Computed values

At the MACE-MPA-0 (machine-learned potential) level, lithium tantalate (Fd-3m) shows a volume of 14.2 Å³/atom. When LiTaO3 (R3c) is measured, the volume is 10.56 Å³/atom (diffraction).
At the HSE06 hybrid DFT level, LaSr5 (P4/mmm) shows a density of states within about 0.2 eV of the Fermi level of 1.042 states/eV per atom.